Crystal, Symmetry, Case, Method, Remark, Volume [Å³/atom], experimental value
In3GaSe3S, Cm, pressure: 4 GPa, HSE06+D3(BJ), -, 24.0, -
fcc Ir, Fm-3m, -, PET-OMAD-S (machine-learned potential), -, 14.0, volume = 14.15 Å³/atom (diffraction)
Fe3IrN, Pm-3m, -, PBEsol, -, 10.6, -
PtPd2, Cmcm, -, PBEsol, -, 14.7, -
Na2ThBr6, P-31m, -, PET-OMat-S+D3(BJ) (machine-learned potential), -, 32.7, -
Ru2PtNi, Cmmm, +2.4% biaxial strain in the (100) plane, LAK, -, 14.3, -
CsRbSn2O3, R-3m, pressure: 6 GPa, r²SCAN-L, -, 21.3, -
LaSeCl, Pmmn, -, r²SCAN+rVV10+SOC, -, 29.3, -
CdAl4As4S, R3m, -, PBEsol, -, 23.2, -
alpha-MgH2, P42/mnm, -, PET-OMAD-S (machine-learned potential), -, 10.0, volume = 10.27 Å³/atom (diffraction)
Mg2HgZnS4, P3m1, pressure: 1 GPa, HISS, -, 22.1, -
BeCd4S2Te3, R3m, -, r2SCAN, -, 28.6, -
Y3Al4Ge2, P-62m, -, r2SCAN, -, 20.3, -
HfSi2C3, P3m1, -, r²SCAN+D3(BJ)-ATM, -, 12.0, -
AgPtCu4, F-43m, -, TPSS, -, 13.0, -
Fr2MoOI5, I4mm, under uniaxial strain of -3% in the [110] direction, HSE06, not the ground state, 45.1, -
InGa3TeSeS2, Cm, -, rVV10, -, 27.2, -
CaI2, P42/mnm, -, r2SCAN, -, 42.9, -
In3Al2N2As3, R3m, -, MACE-MPA-0 (machine-learned potential), -, 21.3, -
VRh, Cmmm, -, HISS, -, 13.1, VRh (P4/mmm): volume = 13.58 Å³/atom (diffraction)
Sc3NiAl5, P-62m, -, SCAN, -, 17.5, -
Ag10PtAu, Fmmm, (100)-plane biaxial strain: +3%, EAM (force field), -, 17.3, -
Ti3ReNi2, P4/mmm, under uniaxial strain of -1.5% in the [100] direction, PBEsol, -, 13.6, -
PtAlSi, F-43m, -, vdW-DF-cx, -, 16.5, -